Mg₂ZnSe₂S [Cmc2₁, no. 36] by Boltzmann equation in r2SCAN => fraction of the phonon thermal conductivity carried by interband tunneling at 300 K (r2SCAN BTE) 1.00 %, maximum-to-minimum directional phonon thermal conductivity ratio at 300 K from the r²SCAN functional 1.13, r2SCAN phonon thermal conductivity κph in the direction of poorest heat conduction at 300 K 9.80 W/m-K, average frequency-normalised phonon broadening at 300 K at the r2SCAN level 1.1 %, isotropic average of the lattice thermal conductivity tensor at 300 K (Boltzmann transport, r2SCAN meta-GGA) 10.56 W/m-K
α-Tl₂Te₂O₅ by DD-RSH-CAM with r2SCAN's spin-orbit coupling => calculated band gap 3.87 eV
TiVGeC [P-3m1, no. 164] by DFT-r2SCAN => mean interband contribution to Im ε between 800 and 2500 nm 35.4, average C_abs/V of a small sphere in water (λ = 700–1350 nm) 5.6 μm² per μm³, average C_abs/V of a small sphere in water (λ = 400–700 nm) 12.9 μm² per μm³
Cd4TeSe3 [P-43m] by DD-RSH-CAM with spin-orbit coupling => calculated energy by which the lowest direct gap exceeds the band gap with the DD-RSH-CAM functional 0.00 eV
Ca₃InSbO₇ [I4mm, no. 107] by HSE06 with spin-orbit coupling => spin splitting at the bottom of the conduction band with the HSE06 hybrid functional 0.000 meV, energy gap Eg from the HSE06 hybrid functional with spin–orbit interaction 2.44 eV, valence-band-edge spin splitting calculated with HSE06 0.000 meV, Rashba spin-orbit coupling parameter at the top of the valence band in HSE06 0.03 eV Å, HSE06 conduction-band-edge Rashba constant 0.0358 eV Å, difference between the minimum direct gap and the fundamental gap (HSE06+SOC) 1.53 eV
potassium copper zinc telluride (KCuZnTe₂) [I-4m2, no. 119] by DFT-HSE06 => average volume per atom 27.9 A^3/atom
antiperovskite Ca₃BiN by DFT-HSE06 => average volume per atom 23.4 A^3/atom [measured: volume = 23.36 Å³/atom (diffraction)]
Tc₈Rh intermetallic [I4/mmm, no. 139], (100) face by DFT-r2SCAN => work function Φ 4.35 eV
scandium gallium germanide (Sc₂GaGe) [Amm2, no. 38] by DFT-r2SCAN => E_f -0.83 eV atom⁻¹
yttrium manganese oxide (Y₃MnO₇) [C222₁, no. 20] by DFT-r2SCAN => shear modulus 85 GPa, modulus of elasticity 215 GPa
BaIn₂Te₂S₂ [Cccm, no. 66] by phonons at Γ and the response to a field (r2SCAN) => AMSET input static dielectric constant ε0 11.0, effective PO phonon energy ħω_PO 19 meV
mercury iridium oxide (Hg₂Ir₂O₇) [Fd-3m, no. 227] by DFT-r2SCAN (remark: the magnetic order is undecided) => net magnetic moment μ 0.11 μB per atom
KPd2Pb2 [I4/mmm] by DFT-r2SCAN => E_f -0.29 eV atom⁻¹
Tl₂CdGeTe₄ [I-42m, no. 121], (110) face by DFT-r2SCAN => ionization energy 4.59 eV
barium zirconium oxide (Ba₆ZrO₈) [I4/mmm, no. 139] by DFT-r2SCAN => average volume per atom 19.6 A^3/atom
chalcopyrite CdSnAs₂ [I-42d, no. 122], temperature: 600 by Boltzmann equation in r2SCAN+rVV10 (remark: without scattering by electrons) => isotropic average of the lattice thermal conductivity tensor at 600 K (Boltzmann transport, r2SCAN meta-GGA) 3.31 W/m-K, lowest directional κL at 600 K (r2SCAN, phonon BTE) 3.30 W/m-K, ratio of maximum to minimum directional lattice thermal conductivity at 600 K from the Boltzmann transport equation with the r2SCAN functional 1.01